triclinic Gd3CuO6 in P-1 by r2SCAN → highest magnetic moment on any atom 6.85 μ_B, μ_0M_s 0.00 T, energy change from FM to the most stable non-FM ordering -4 meV per magnetic atom
orthorhombic Fe3Al2 in Fdd2 by r2SCAN → highest magnetic moment on any atom 2.60 μ_B, μ_0M_s 1.34 T, absolute value of the spin polarization at E_F 58 %, energy change from FM to the most stable non-FM ordering 70 meV per magnetic atom
KMn4Se8 in R-3m by r2SCAN (remark: the magnetic order is undecided) → highest magnetic moment on any atom 3.69 μ_B, μ_0M_s 0.41 T, absolute value of the spin polarization at E_F 100 %, energy change from FM to the most stable non-FM ordering 1 meV per magnetic atom
tetragonal PuNi2Ge2 in P4/nmm by r2SCAN → highest magnetic moment on any atom 4.84 μ_B, μ_0M_s 0.00 T, absolute value of the spin polarization at E_F 0.00 %, energy change from FM to the most stable non-FM ordering -39 meV per magnetic atom
monoclinic Tb4C2N in C2/m by r2SCAN (remark: 4f moments left out; the magnetic order is undecided) → highest magnetic moment on any atom 0.04 μ_B, μ_0M_s 0.09 T, absolute value of the spin polarization at E_F 71 %
monoclinic La2Mn2Si2N in C2/m by r2SCAN → highest magnetic moment on any atom 3.02 μ_B, μ_0M_s 0.00 T, absolute value of the spin polarization at E_F 0.00 %, energy change from FM to the most stable non-FM ordering -138 meV per magnetic atom
tetragonal Ce2Ni3ZnSi4 in P-4m2 by r2SCAN → highest magnetic moment on any atom 0.66 μ_B, μ_0M_s 0.00 T, absolute value of the spin polarization at E_F 0.00 %, energy change from FM to the most stable non-FM ordering -9 meV per magnetic atom
monoclinic SnV3O9 in Cc by r2SCAN+U (remark: the magnetic order is undecided) → highest magnetic moment on any atom 0.71 μ_B, μ_0M_s 0.07 T, energy change from FM to the most stable non-FM ordering -1 meV per magnetic atom
orthorhombic Co4InAs3 in Imm2 by r2SCAN+rVV10 → highest magnetic moment on any atom 0.57 μ_B, μ_0M_s 0.03 T, absolute value of the spin polarization at E_F 19 %
tetragonal TbFeSi in P4/nmm by r2SCAN (remark: 4f moments left out) → highest magnetic moment on any atom 2.36 μ_B, μ_0M_s 0.00 T, absolute value of the spin polarization at E_F 0.00 %, energy change from FM to the most stable non-FM ordering -35 meV per magnetic atom [measured: saturation moment per atom 1.37 μB (PbFCl type)]
SrZnCr(PO4)2 in P-1 by r2SCAN+U → highest magnetic moment on any atom 3.07 μ_B, μ_0M_s 0.00 T, energy change from FM to the most stable non-FM ordering -46 meV per magnetic atom
gamma2-Mn5Al8 by r2SCAN → highest magnetic moment on any atom 3.29 μ_B, μ_0M_s 0.23 T, absolute value of the spin polarization at E_F 18 %
tetragonal ScPb in P4/mmm by r2SCAN (remark: the magnetic order is undecided) → highest magnetic moment on any atom 0.53 μ_B, μ_0M_s 0.17 T, absolute value of the spin polarization at E_F 19 %, energy change from FM to the most stable non-FM ordering 0.0 meV per magnetic atom
monoclinic Cu3O2(BO3) in P2_1/c by r2SCAN+U → highest magnetic moment on any atom 0.67 μ_B, μ_0M_s 0.00 T, energy change from FM to the most stable non-FM ordering -9 meV per magnetic atom
cubic GdNbRu2 in Fm-3m by r2SCAN → highest magnetic moment on any atom 7.02 μ_B, μ_0M_s 1.16 T, absolute value of the spin polarization at E_F 18 %, energy change from FM to the most stable non-FM ordering 5 meV per magnetic atom
rutile palladium dioxide by r2SCAN (remark: the magnetic order is undecided) → highest magnetic moment on any atom 0.05 μ_B, μ_0M_s 0.05 T, absolute value of the spin polarization at E_F 29 %, energy change from FM to the most stable non-FM ordering 0.0 meV per magnetic atom
MnFeCo2 in P4/mmm by OFR2 → highest magnetic moment on any atom 2.94 μ_B, μ_0M_s 2.32 T, absolute value of the spin polarization at E_F 70 %, energy change from FM to the most stable non-FM ordering 159 meV per magnetic atom
orthorhombic MnCoAs in Pnma by r2SCAN → highest magnetic moment on any atom 3.69 μ_B, μ_0M_s 0.90 T, absolute value of the spin polarization at E_F 7 %, energy change from FM to the most stable non-FM ordering 31 meV per magnetic atom
orthorhombic Sc4C2S in Cmcm by r2SCAN → highest magnetic moment on any atom 0.13 μ_B, μ_0M_s 0.00 T, absolute value of the spin polarization at E_F 0.00 %, energy change from FM to the most stable non-FM ordering -24 meV per magnetic atom
FeB-type manganese monoboride in Pnma by r2SCAN → highest magnetic moment on any atom 2.15 μ_B, μ_0M_s 1.46 T, absolute value of the spin polarization at E_F 28 %, energy change from FM to the most stable non-FM ordering 112 meV per magnetic atom [measured: saturation moment per atom 0.96 μB (extrapolated to 0 K)]
cubic Mo2Fe21C6 in Fm-3m by r2SCAN → highest magnetic moment on any atom 2.91 μ_B, μ_0M_s 1.74 T, absolute value of the spin polarization at E_F 75 %, energy change from FM to the most stable non-FM ordering 38 meV per magnetic atom
monoclinic Mn2CrI4Br2 in C2/m by r2SCAN → highest magnetic moment on any atom 4.51 μ_B, μ_0M_s 0.00 T, energy change from FM to the most stable non-FM ordering -6 meV per magnetic atom
HfGeVO6 in P2/c by r2SCAN+U → highest magnetic moment on any atom 0.76 μ_B, μ_0M_s 0.00 T, energy change from FM to the most stable non-FM ordering -4 meV per magnetic atom
tetragonal CaCo2As2 in I4/mmm by r2SCAN → highest magnetic moment on any atom 0.86 μ_B, μ_0M_s 0.24 T, absolute value of the spin polarization at E_F 16 %, energy change from FM to the most stable non-FM ordering 9 meV per magnetic atom [measured: ordered moment 0.37 μB (for Co, 10 K, saturation magnetisation)]
cubic TiV3N4 in Pm-3m by r2SCAN → highest magnetic moment on any atom 1.34 μ_B, μ_0M_s 0.00 T, absolute value of the spin polarization at E_F 0.00 %, energy change from FM to the most stable non-FM ordering -181 meV per magnetic atom
Ba3SrRe2O9 in P-3m1 by r2SCAN → highest magnetic moment on any atom 0.69 μ_B, μ_0M_s 0.00 T, absolute value of the spin polarization at E_F 0.00 %, energy change from FM to the most stable non-FM ordering -82 meV per magnetic atom
Li4Mn2Ti3V3O16 in P1 by r2SCAN+U → highest magnetic moment on any atom 4.14 μ_B, μ_0M_s 0.00 T, energy change from FM to the most stable non-FM ordering -2 meV per magnetic atom
tetragonal Sc5Si2Te in I4/mcm by r2SCAN+rVV10 → highest magnetic moment on any atom 0.45 μ_B, μ_0M_s 0.22 T, absolute value of the spin polarization at E_F 42 %, energy change from FM to the most stable non-FM ordering 28 meV per magnetic atom
tetragonal SrSmFeO4 in I4mm by HSE06 (remark: 4f moments left out) → highest magnetic moment on any atom 3.89 μ_B, μ_0M_s 0.00 T, energy change from FM to the most stable non-FM ordering -216 meV per magnetic atom
rhombohedral CeCr(BO3)2 in R-3 by r2SCAN+U → highest magnetic moment on any atom 2.47 μ_B, μ_0M_s 0.43 T, energy change from FM to the most stable non-FM ordering 2 meV per magnetic atom
tetragonal Fe8Ga in I4/mmm by r2SCAN → highest magnetic moment on any atom 2.78 μ_B, μ_0M_s 2.26 T, absolute value of the spin polarization at E_F 41 %, energy change from FM to the most stable non-FM ordering 219 meV per magnetic atom
β-lithium vanadium oxyphosphate by r2SCAN+U → highest magnetic moment on any atom 0.73 μ_B, μ_0M_s 0.00 T, energy change from FM to the most stable non-FM ordering -2 meV per magnetic atom